Relaxed structures from a DFT study of Re on Ta's site in LiTaO3 (R3c)

They can include metastable forms and reference structures, such as a clean host or a free molecule. Learned potentials proposed many of the starting structures, and made any amorphous part.

A periodic cell (Li38O114ReTa37, atomic moments summing to 1.9 μB), relaxed in r2SCAN with forces of up to 0.20 eV/Å left:
190
Lattice="7.706 10.3812 4.6005 12.8434 -1.483 -4.6005 -5.1374 11.8642 -4.6005" pbc="T T T"
Li 7.712 10.371 -9.188
O 8.349 8.918 -7.508
O 6.166 10.567 -7.493
O 8.629 11.632 -7.503
Li 5.152 8.9 -6.878
Li 10.269 8.891 -6.872
Li 7.704 13.334 -6.849
Ta 10.274 5.93 -6.181
Ta 2.569 10.378 -6.18
Re 7.721 10.372 -6.229
Ta 10.272 14.83 -6.175
O 12.2 3.015 -5.223
O 9.272 4.609 -5.219
O 6.787 5.727 -5.225
O 11.922 5.726 -5.222
O 4.512 7.476 -5.228
O 9.632 7.466 -5.229
O 1.571 9.058 -5.222
O 6.721 9.105 -5.216
O 11.825 9.069 -5.226
O -0.919 10.173 -5.224
O 4.218 10.178 -5.222
O 9.317 10.206 -5.211
O 1.926 11.913 -5.224
O 7.07 11.903 -5.169
O 12.197 11.915 -5.224
O 4.133 13.508 -5.222
O 9.274 13.514 -5.215
O 6.781 14.622 -5.221
O 11.924 14.625 -5.222
O 9.631 16.365 -5.225
O 11.841 17.956 -5.221
Li 10.276 2.97 -4.564
Li 2.579 7.415 -4.568
Li 7.712 7.424 -4.589
Li 12.838 7.42 -4.569
Li 0.002 11.859 -4.566
Li 5.144 11.859 -4.568
Li 10.268 11.883 -4.559
Li 7.707 16.305 -4.562
Li 12.843 16.313 -4.565
Ta 10.274 0.011 -3.881
Ta 12.843 4.45 -3.878
Ta 7.706 4.452 -3.88
Ta -0.002 8.889 -3.885
Ta 5.14 8.911 -3.882
Ta 10.268 8.904 -3.884
Ta -2.56 13.348 -3.887
Ta 2.571 13.345 -3.88
Ta 7.685 13.312 -3.896
Ta 12.841 13.347 -3.881
Ta 10.272 17.795 -3.878
Ta 15.415 17.785 -3.881
O 8.634 -0.208 -2.92
O 5.781 1.531 -2.92
O 10.923 1.539 -2.923
O 3.57 3.127 -2.918
O 8.706 3.127 -2.922
O 13.844 3.126 -2.918
O 6.057 4.244 -2.921
O 11.194 4.245 -2.922
O 3.216 5.983 -2.924
O 8.351 5.982 -2.924
O 13.485 5.983 -2.923
O 1.004 7.574 -2.921
O 6.144 7.581 -2.934
O 11.268 7.584 -2.924
O -1.649 8.688 -2.926
O 3.492 8.697 -2.925
O 8.617 8.699 -2.934
O 13.759 8.693 -2.924
O 0.638 10.427 -2.924
O 5.777 10.43 -2.909
O 10.919 10.435 -2.924
O 16.055 10.428 -2.918
O -1.572 12.023 -2.918
O 3.567 12.023 -2.918
O 8.715 12.033 -2.904
O 13.847 12.025 -2.92
O 0.917 13.142 -2.925
O 6.046 13.146 -2.911
O 11.199 13.144 -2.919
O 16.334 13.141 -2.918
O -1.929 14.877 -2.919
O 3.212 14.879 -2.925
O 8.341 14.872 -2.926
O 13.489 14.879 -2.924
O 1.002 16.474 -2.923
O 6.135 16.476 -2.92
O 11.276 16.474 -2.919
O 16.417 16.461 -2.923
O 3.488 17.592 -2.924
O 8.627 17.591 -2.923
O 13.762 17.591 -2.925
O 10.923 19.329 -2.924
Li 7.705 1.482 -2.264
Li 0.002 5.931 -2.264
Li 5.139 5.937 -2.269
Li 10.273 5.934 -2.268
Li 15.41 5.931 -2.265
Li 2.565 10.379 -2.266
Li 7.705 10.387 -2.276
Li 12.841 10.381 -2.266
Li -0.002 14.832 -2.265
Li 5.134 14.831 -2.262
Li 10.265 14.827 -2.271
Li 15.411 14.826 -2.263
Li 7.705 19.275 -2.266
Ta -0.003 2.966 -1.581
Ta 5.14 2.969 -1.582
Ta 10.275 2.967 -1.578
Ta 2.571 7.418 -1.582
Ta 7.706 7.418 -1.584
Ta 12.842 7.415 -1.58
Ta 17.983 7.41 -1.579
Ta 0.001 11.866 -1.582
Ta 5.137 11.869 -1.576
Ta 10.275 11.863 -1.578
Ta 15.409 11.864 -1.581
Ta 2.569 16.31 -1.581
Ta 7.712 16.293 -1.592
Ta 12.844 16.313 -1.583
Ta 5.139 20.76 -1.582
O 1.921 0.047 -0.623
O 4.134 1.642 -0.618
O 1.641 2.756 -0.613
O 6.783 2.76 -0.621
O 4.493 4.498 -0.623
O 9.628 4.5 -0.624
O 1.567 6.095 -0.62
O 6.703 6.096 -0.627
O 11.84 6.092 -0.624
O 4.218 7.212 -0.624
O 9.353 7.211 -0.626
O 14.49 7.211 -0.621
O 1.924 8.947 -0.623
O 7.062 8.948 -0.625
O 12.2 8.948 -0.623
O 17.349 8.943 -0.611
O 4.13 10.544 -0.617
O 9.275 10.541 -0.618
O 14.414 10.541 -0.617
O 19.554 10.536 -0.614
O 1.644 11.659 -0.619
O 6.783 11.661 -0.618
O 11.929 11.657 -0.621
O 17.062 11.66 -0.618
O 4.487 13.396 -0.615
O 9.637 13.395 -0.617
O 14.768 13.395 -0.621
O 1.567 14.988 -0.621
O 6.703 14.988 -0.617
O 11.844 14.995 -0.618
O 4.216 16.105 -0.621
O 9.357 16.106 -0.622
O 1.922 17.84 -0.625
O 7.071 17.839 -0.627
O 4.137 19.438 -0.618
O 1.651 20.553 -0.622
Li 2.567 4.45 0.036
Li 7.704 4.45 0.034
Li 5.137 8.9 0.033
Li 10.275 8.897 0.034
Li 15.416 8.896 0.036
Li 2.567 13.346 0.039
Li 7.709 13.346 0.034
Li 12.844 13.347 0.035
Li 5.145 17.791 0.031
Ta 5.135 5.933 0.72
Ta 10.274 5.931 0.719
Ta 2.567 10.379 0.721
Ta 7.704 10.38 0.717
Ta 12.842 10.381 0.72
Ta 5.137 14.829 0.72
Ta 10.274 14.833 0.719
O 3.49 5.726 1.676
O 5.782 7.464 1.677
O 10.918 7.465 1.675
O 3.569 9.06 1.683
O 8.707 9.058 1.68
O 13.848 9.059 1.68
O 6.058 10.174 1.679
O 11.196 10.176 1.679
O 8.349 11.911 1.679
O 6.138 13.505 1.684
O 8.629 14.623 1.682
O 5.784 16.358 1.68
Li 7.705 7.413 2.334
Li 5.136 11.86 2.335
Li 10.272 11.864 2.332

A periodic cell (Li38O114ReTa37, charge -2, atomic moments summing to 2 μB), relaxed in r2SCAN:
190
Lattice="7.706 10.3812 4.6005 12.8434 -1.483 -4.6005 -5.1374 11.8642 -4.6005" pbc="T T T"
Li 7.719 10.384 -9.125
O 8.318 8.869 -7.483
O 6.113 10.566 -7.516
O 8.67 11.673 -7.531
Li 5.187 8.897 -6.851
Li 10.24 8.92 -6.849
Li 7.704 13.303 -6.841
Re 7.713 10.386 -6.277
Ta 10.272 5.925 -6.19
Ta 2.572 10.377 -6.186
Ta 10.281 14.821 -6.19
O 12.202 3.006 -5.231
O 9.27 4.597 -5.228
O 6.78 5.729 -5.232
O 11.924 5.716 -5.233
O 4.472 7.447 -5.226
O 9.634 7.436 -5.213
O 11.859 9.044 -5.226
O 1.559 9.056 -5.232
O 9.38 10.148 -5.188
O -0.923 10.172 -5.233
O 4.192 10.178 -5.208
O 1.917 11.915 -5.233
O 7.061 11.948 -5.163
O 12.194 11.902 -5.233
O 4.141 13.507 -5.229
O 9.287 13.525 -5.209
O 6.781 14.649 -5.224
O 11.934 14.626 -5.228
O 9.636 16.368 -5.234
O 11.844 17.96 -5.227
O 6.673 9.084 -5.124
Li 10.28 2.965 -4.568
Li 2.57 7.423 -4.557
Li 7.708 7.447 -4.59
Li 12.831 7.408 -4.56
Li 5.156 11.842 -4.565
Li -0.002 11.856 -4.568
Li 10.243 11.857 -4.59
Li 7.717 16.304 -4.561
Li 12.839 16.314 -4.563
Ta 10.266 -0.005 -3.881
Ta 12.866 4.449 -3.899
Ta 7.705 4.454 -3.89
Ta -0.011 8.874 -3.898
Ta 5.2 8.875 -3.927
Ta 10.248 8.948 -3.921
Ta 2.571 13.341 -3.89
Ta 7.664 13.29 -3.927
Ta 12.839 13.338 -3.892
Ta -2.57 13.354 -3.886
Ta 10.26 17.804 -3.897
Ta 15.427 17.779 -3.884
O 8.604 -0.201 -2.933
O 5.789 1.534 -2.931
O 10.918 1.535 -2.93
O 3.576 3.122 -2.928
O 8.703 3.126 -2.931
O 13.847 3.118 -2.926
O 6.058 4.247 -2.934
O 11.201 4.242 -2.938
O 3.215 5.966 -2.918
O 8.356 5.973 -2.924
O 13.492 5.978 -2.929
O 6.135 7.541 -2.898
O 0.992 7.565 -2.927
O 11.287 7.577 -2.927
O -1.658 8.692 -2.929
O 3.472 8.677 -2.915
O 8.633 8.68 -2.904
O 13.767 8.699 -2.918
O 0.643 10.418 -2.936
O 5.743 10.423 -2.878
O 10.939 10.432 -2.906
O 16.052 10.431 -2.921
O -1.56 12.018 -2.931
O 3.558 12.025 -2.918
O 8.717 12.029 -2.908
O 13.843 12.018 -2.93
O 0.921 13.141 -2.933
O 11.197 13.143 -2.926
O 16.326 13.144 -2.922
O 6.034 13.156 -2.893
O -1.905 14.904 -2.929
O 3.212 14.874 -2.933
O 8.336 14.89 -2.919
O 13.486 14.864 -2.928
O 16.425 16.431 -2.938
O 1 16.464 -2.929
O 6.126 16.473 -2.918
O 11.265 16.47 -2.935
O 3.486 17.586 -2.926
O 8.622 17.599 -2.928
O 13.748 17.577 -2.929
O 10.924 19.33 -2.93
Li 7.705 1.484 -2.27
Li 0.005 5.924 -2.268
Li 5.134 5.922 -2.259
Li 10.282 5.94 -2.285
Li 15.408 5.936 -2.264
Li 2.575 10.366 -2.279
Li 7.693 10.379 -2.312
Li 12.845 10.38 -2.262
Li 0.001 14.825 -2.272
Li 5.129 14.828 -2.257
Li 10.256 14.824 -2.284
Li 15.406 14.823 -2.269
Li 7.701 19.273 -2.266
Ta 0.002 2.96 -1.586
Ta 5.141 2.962 -1.586
Ta 10.282 2.971 -1.593
Ta 2.594 7.448 -1.612
Ta 7.703 7.414 -1.59
Ta 12.811 7.421 -1.608
Ta 17.987 7.414 -1.582
Ta -0.002 11.85 -1.595
Ta 5.146 11.86 -1.594
Ta 10.27 11.86 -1.593
Ta 15.413 11.866 -1.586
Ta 2.565 16.309 -1.587
Ta 7.72 16.272 -1.611
Ta 12.837 16.316 -1.601
Ta 5.136 20.761 -1.589
O 1.927 0.044 -0.631
O 4.158 1.638 -0.636
O 1.659 2.761 -0.637
O 6.794 2.765 -0.634
O 4.497 4.5 -0.631
O 9.622 4.499 -0.634
O 1.567 6.099 -0.632
O 6.712 6.083 -0.614
O 11.84 6.083 -0.624
O 4.221 7.209 -0.619
O 9.353 7.204 -0.622
O 14.481 7.207 -0.632
O 1.914 8.947 -0.615
O 7.059 8.942 -0.621
O 12.194 8.949 -0.622
O 17.333 8.951 -0.631
O 4.127 10.55 -0.604
O 9.274 10.537 -0.62
O 14.407 10.54 -0.628
O 19.551 10.538 -0.625
O 1.648 11.658 -0.63
O 6.788 11.661 -0.616
O 11.924 11.664 -0.621
O 17.058 11.67 -0.631
O 4.478 13.395 -0.61
O 9.631 13.391 -0.622
O 14.759 13.396 -0.63
O 1.566 14.975 -0.629
O 6.701 14.986 -0.614
O 11.838 14.981 -0.63
O 4.215 16.102 -0.629
O 9.36 16.109 -0.621
O 1.902 17.823 -0.635
O 7.066 17.835 -0.633
O 4.136 19.435 -0.624
O 1.648 20.553 -0.625
Li 7.708 4.445 0.033
Li 2.574 4.458 0.025
Li 5.133 8.903 0.029
Li 10.272 8.893 0.028
Li 15.402 8.895 0.026
Li 2.566 13.341 0.033
Li 7.709 13.345 0.03
Li 12.841 13.348 0.03
Li 5.146 17.781 0.025
Ta 5.138 5.933 0.714
Ta 10.274 5.928 0.711
Ta 2.57 10.379 0.712
Ta 7.705 10.379 0.71
Ta 12.841 10.383 0.713
Ta 5.134 14.817 0.711
Ta 10.28 14.829 0.709
O 3.494 5.741 1.674
O 5.787 7.465 1.673
O 10.917 7.462 1.668
O 3.573 9.057 1.677
O 8.704 9.052 1.673
O 13.835 9.055 1.673
O 6.059 10.178 1.675
O 11.191 10.178 1.67
O 8.357 11.905 1.675
O 6.139 13.497 1.676
O 8.626 14.616 1.668
O 5.788 16.347 1.674
Li 7.705 7.407 2.336
Li 5.132 11.863 2.335
Li 10.28 11.863 2.333

A periodic cell (Li38O114ReTa37, charge -4), relaxed in r2SCAN:
190
Lattice="7.706 10.3812 4.6005 12.8434 -1.483 -4.6005 -5.1374 11.8642 -4.6005" pbc="T T T"
Li 7.704 10.382 -9.097
O 8.261 8.874 -7.497
O 6.117 10.661 -7.489
O 8.73 11.617 -7.497
Li 5.217 8.95 -6.87
Li 10.184 8.949 -6.862
Li 7.707 13.258 -6.867
Re 7.703 10.385 -6.29
Ta 10.265 5.924 -6.209
Ta 2.561 10.397 -6.208
Ta 10.285 14.83 -6.208
O 12.191 3.007 -5.241
O 9.262 4.593 -5.238
O 6.778 5.741 -5.245
O 11.926 5.717 -5.243
O 4.461 7.44 -5.218
O 9.647 7.429 -5.213
O 11.871 9.044 -5.22
O 1.551 9.06 -5.241
O -0.927 10.182 -5.241
O 4.174 10.173 -5.215
O 1.907 11.925 -5.239
O 12.184 11.903 -5.247
O 4.144 13.506 -5.246
O 9.285 13.543 -5.217
O 11.935 14.629 -5.237
O 6.779 14.663 -5.223
O 9.633 16.371 -5.24
O 11.845 17.957 -5.241
O 6.651 9.112 -5.131
O 9.333 10.107 -5.133
O 7.125 11.931 -5.129
Li 10.28 2.972 -4.57
Li 2.565 7.441 -4.561
Li 12.82 7.404 -4.562
Li 7.722 7.474 -4.62
Li 5.172 11.82 -4.618
Li -0.006 11.854 -4.567
Li 10.209 11.855 -4.62
Li 7.724 16.302 -4.563
Li 12.834 16.322 -4.565
Ta 5.194 8.869 -3.956
Ta 10.268 8.966 -3.956
Ta 7.645 13.311 -3.957
Ta 10.256 -0.005 -3.912
Ta 7.691 4.463 -3.908
Ta 12.875 4.455 -3.919
Ta -0.017 8.866 -3.919
Ta 12.839 13.331 -3.91
Ta -2.57 13.369 -3.911
Ta 2.581 13.353 -3.908
Ta 10.253 17.826 -3.918
Ta 15.427 17.788 -3.91
O 8.584 -0.201 -2.935
O 5.799 1.537 -2.934
O 10.922 1.559 -2.937
O 3.572 3.123 -2.925
O 8.688 3.134 -2.937
O 13.848 3.112 -2.943
O 6.046 4.255 -2.947
O 11.198 4.252 -2.949
O 3.216 5.965 -2.912
O 8.347 5.965 -2.926
O 13.508 5.969 -2.931
O 6.12 7.541 -2.89
O 11.3 7.547 -2.911
O 0.981 7.563 -2.932
O -1.664 8.696 -2.939
O 3.45 8.685 -2.91
O 8.643 8.653 -2.895
O 13.775 8.702 -2.912
O 0.644 10.422 -2.948
O 5.732 10.431 -2.895
O 10.956 10.432 -2.887
O 16.055 10.433 -2.926
O -1.552 12.01 -2.935
O 3.554 12.031 -2.929
O 13.838 12.009 -2.949
O 8.73 12.063 -2.896
O 11.206 13.148 -2.927
O 0.931 13.152 -2.938
O 6.03 13.174 -2.888
O 16.317 13.154 -2.93
O -1.902 14.91 -2.936
O 3.223 14.879 -2.946
O 8.361 14.914 -2.909
O 13.486 14.86 -2.936
O 16.43 16.437 -2.939
O 0.993 16.453 -2.935
O 6.121 16.479 -2.91
O 11.268 16.474 -2.947
O 3.484 17.586 -2.923
O 8.626 17.616 -2.927
O 13.741 17.583 -2.933
O 10.927 19.338 -2.94
Li 7.703 10.383 -2.381
Li 7.708 1.487 -2.282
Li 0.009 5.927 -2.27
Li 5.13 5.924 -2.263
Li 10.272 5.946 -2.3
Li 15.409 5.944 -2.269
Li 2.575 10.374 -2.3
Li 12.851 10.383 -2.261
Li -0.003 14.824 -2.28
Li 5.126 14.841 -2.261
Li 10.261 14.824 -2.3
Li 15.405 14.834 -2.283
Li 7.695 19.277 -2.268
Ta -0.013 2.968 -1.609
Ta 5.14 2.961 -1.6
Ta 10.289 2.969 -1.63
Ta 7.694 7.435 -1.619
Ta 12.79 7.421 -1.631
Ta 17.981 7.412 -1.607
Ta 2.594 7.46 -1.63
Ta -0.012 11.849 -1.63
Ta 5.152 11.865 -1.62
Ta 10.262 11.852 -1.621
Ta 15.411 11.881 -1.601
Ta 2.554 16.317 -1.603
Ta 7.725 16.27 -1.634
Ta 12.831 16.328 -1.629
Ta 5.138 20.77 -1.608
O 1.928 0.048 -0.643
O 4.175 1.633 -0.64
O 1.636 2.756 -0.629
O 6.799 2.78 -0.64
O 4.487 4.496 -0.638
O 9.628 4.502 -0.64
O 1.557 6.088 -0.647
O 6.706 6.075 -0.621
O 11.853 6.079 -0.609
O 4.212 7.21 -0.621
O 9.334 7.2 -0.61
O 14.494 7.205 -0.642
O 1.901 8.939 -0.609
O 7.046 8.947 -0.627
O 12.194 8.947 -0.622
O 17.336 8.942 -0.632
O 9.271 10.534 -0.627
O 14.405 10.541 -0.638
O 19.54 10.544 -0.641
O 4.128 10.554 -0.615
O 1.646 11.657 -0.639
O 6.785 11.669 -0.625
O 11.928 11.676 -0.619
O 17.04 11.701 -0.637
O 4.466 13.392 -0.617
O 9.642 13.39 -0.612
O 14.735 13.403 -0.64
O 1.567 14.966 -0.641
O 6.7 14.99 -0.619
O 11.837 14.988 -0.639
O 4.208 16.105 -0.635
O 9.352 16.126 -0.603
O 1.887 17.814 -0.64
O 7.056 17.851 -0.641
O 4.131 19.446 -0.636
O 1.641 20.554 -0.641
Li 2.57 4.467 0.014
Li 7.715 4.457 0.015
Li 5.124 8.909 0.013
Li 10.268 8.888 0.013
Li 15.39 8.899 0.015
Li 2.563 13.337 0.016
Li 7.719 13.352 0.014
Li 12.827 13.355 0.018
Li 5.143 17.781 0.014
Ta 5.15 5.933 0.691
Ta 10.27 5.931 0.689
Ta 2.565 10.389 0.691
Ta 7.703 10.383 0.691
Ta 12.835 10.398 0.69
Ta 5.129 14.819 0.688
Ta 10.279 14.833 0.691
O 3.496 5.748 1.667
O 5.798 7.46 1.661
O 10.912 7.471 1.658
O 3.576 9.059 1.657
O 8.698 9.06 1.663
O 13.82 9.058 1.668
O 6.059 10.182 1.664
O 11.187 10.192 1.66
O 8.353 11.905 1.665
O 6.126 13.49 1.663
O 8.625 14.615 1.662
O 5.793 16.338 1.673
Li 7.706 7.415 2.321
Li 5.13 11.864 2.322
Li 10.272 11.869 2.321

A periodic cell (Li38O114ReTa37, charge -1, atomic moments summing to 2.9 μB), relaxed in r2SCAN:
190
Lattice="7.706 10.3812 4.6005 12.8434 -1.483 -4.6005 -5.1374 11.8642 -4.6005" pbc="T T T"
Li 7.707 10.382 -9.161
O 8.35 8.915 -7.509
O 6.115 10.556 -7.509
O 8.653 11.671 -7.51
Li 5.162 8.898 -6.852
Li 7.699 13.328 -6.851
Li 10.259 8.913 -6.846
Re 7.706 10.381 -6.254
Ta 10.273 5.932 -6.181
Ta 2.572 10.381 -6.18
Ta 10.275 14.827 -6.18
O 12.203 3.011 -5.226
O 9.271 4.603 -5.224
O 6.783 5.725 -5.227
O 11.924 5.721 -5.228
O 9.634 7.449 -5.214
O 4.483 7.453 -5.225
O 1.563 9.059 -5.227
O 6.688 9.05 -5.182
O 11.855 9.053 -5.224
O -0.924 10.174 -5.226
O 4.203 10.18 -5.212
O 9.368 10.163 -5.182
O 1.922 11.917 -5.227
O 7.064 11.929 -5.181
O 12.201 11.908 -5.227
O 4.138 13.509 -5.226
O 9.284 13.516 -5.213
O 6.783 14.637 -5.225
O 11.929 14.624 -5.226
O 9.635 16.364 -5.228
O 11.843 17.959 -5.224
Li 10.279 2.966 -4.566
Li 2.574 7.421 -4.561
Li 7.712 7.433 -4.582
Li 12.835 7.413 -4.561
Li 0.001 11.859 -4.565
Li 5.152 11.851 -4.579
Li 10.257 11.857 -4.579
Li 7.712 16.304 -4.561
Li 12.842 16.313 -4.565
Ta 10.267 -0.003 -3.876
Ta 7.706 4.451 -3.884
Ta 12.859 4.451 -3.891
Ta -0.006 8.882 -3.89
Ta 5.191 8.894 -3.907
Ta 10.25 8.944 -3.907
Ta 2.571 13.344 -3.884
Ta 7.677 13.302 -3.907
Ta 12.84 13.344 -3.884
Ta -2.566 13.353 -3.876
Ta 10.264 17.807 -3.89
Ta 15.417 17.789 -3.875
O 8.61 -0.199 -2.928
O 5.786 1.533 -2.923
O 10.918 1.535 -2.928
O 3.574 3.125 -2.921
O 8.706 3.127 -2.926
O 13.849 3.121 -2.925
O 6.058 4.243 -2.926
O 11.202 4.244 -2.931
O 3.216 5.972 -2.92
O 8.353 5.976 -2.921
O 13.492 5.98 -2.926
O 1 7.571 -2.925
O 6.139 7.555 -2.902
O 11.288 7.581 -2.923
O -1.653 8.691 -2.926
O 3.49 8.678 -2.925
O 8.63 8.683 -2.904
O 13.77 8.698 -2.919
O 0.643 10.423 -2.931
O 5.773 10.429 -2.904
O 10.936 10.437 -2.904
O 16.056 10.431 -2.923
O -1.561 12.023 -2.927
O 3.567 12.024 -2.92
O 8.714 12.031 -2.903
O 13.845 12.022 -2.925
O 0.924 13.142 -2.927
O 11.197 13.144 -2.921
O 16.33 13.143 -2.923
O 6.042 13.151 -2.904
O -1.909 14.889 -2.928
O 3.215 14.878 -2.927
O 8.339 14.884 -2.925
O 13.487 14.874 -2.928
O 1.002 16.468 -2.922
O 6.132 16.474 -2.918
O 11.272 16.477 -2.929
O 16.417 16.453 -2.927
O 3.488 17.588 -2.922
O 8.625 17.593 -2.926
O 13.761 17.585 -2.928
O 10.922 19.332 -2.926
Li 7.705 1.486 -2.266
Li 0.005 5.93 -2.265
Li 5.137 5.926 -2.26
Li 10.281 5.942 -2.279
Li 15.409 5.935 -2.265
Li 2.576 10.368 -2.28
Li 7.706 10.379 -2.292
Li 12.846 10.381 -2.26
Li 0.004 14.827 -2.266
Li 5.133 14.83 -2.26
Li 10.261 14.828 -2.279
Li 15.408 14.825 -2.266
Li 7.703 19.273 -2.265
Ta 0.001 2.962 -1.58
Ta 5.14 2.963 -1.581
Ta 10.28 2.971 -1.586
Ta 2.589 7.435 -1.598
Ta 7.705 7.414 -1.582
Ta 12.816 7.42 -1.598
Ta 17.984 7.415 -1.579
Ta 0.003 11.855 -1.586
Ta 5.139 11.863 -1.582
Ta 10.275 11.862 -1.582
Ta 15.413 11.865 -1.58
Ta 2.567 16.311 -1.58
Ta 7.715 16.285 -1.598
Ta 12.836 16.313 -1.586
Ta 5.136 20.762 -1.579
O 1.925 0.047 -0.622
O 4.144 1.639 -0.626
O 1.652 2.759 -0.624
O 6.79 2.763 -0.626
O 4.496 4.498 -0.625
O 9.627 4.499 -0.626
O 1.57 6.102 -0.628
O 6.708 6.085 -0.613
O 11.839 6.087 -0.621
O 4.222 7.208 -0.618
O 9.354 7.206 -0.618
O 14.482 7.206 -0.629
O 7.062 8.945 -0.617
O 17.336 8.949 -0.624
O 1.923 8.951 -0.623
O 12.198 8.95 -0.618
O 4.134 10.542 -0.616
O 9.275 10.54 -0.615
O 14.408 10.542 -0.623
O 19.548 10.54 -0.621
O 1.653 11.66 -0.626
O 6.786 11.659 -0.616
O 11.927 11.664 -0.615
O 17.059 11.666 -0.627
O 4.487 13.395 -0.615
O 9.633 13.396 -0.618
O 14.764 13.396 -0.627
O 1.568 14.984 -0.625
O 6.702 14.985 -0.616
O 11.842 14.984 -0.625
O 4.217 16.103 -0.625
O 9.36 16.106 -0.622
O 1.918 17.838 -0.628
O 7.07 17.837 -0.629
O 4.134 19.436 -0.622
O 1.649 20.556 -0.622
Li 7.708 4.446 0.036
Li 2.572 4.456 0.029
Li 5.138 8.899 0.033
Li 10.274 8.895 0.033
Li 15.404 8.895 0.029
Li 2.568 13.345 0.036
Li 7.709 13.345 0.033
Li 12.845 13.347 0.036
Li 5.144 17.788 0.03
Ta 5.139 5.931 0.721
Ta 10.273 5.931 0.718
Ta 2.569 10.381 0.718
Ta 7.706 10.38 0.719
Ta 12.842 10.382 0.721
Ta 5.137 14.828 0.721
Ta 10.275 14.828 0.718
O 3.492 5.732 1.677
O 5.785 7.464 1.679
O 10.917 7.465 1.675
O 3.574 9.058 1.677
O 8.706 9.056 1.68
O 13.839 9.057 1.678
O 6.058 10.178 1.679
O 11.192 10.177 1.679
O 8.353 11.91 1.678
O 6.14 13.503 1.68
O 8.626 14.621 1.675
O 5.787 16.355 1.676
Li 7.706 7.41 2.337
Li 5.135 11.864 2.337
Li 10.277 11.864 2.337
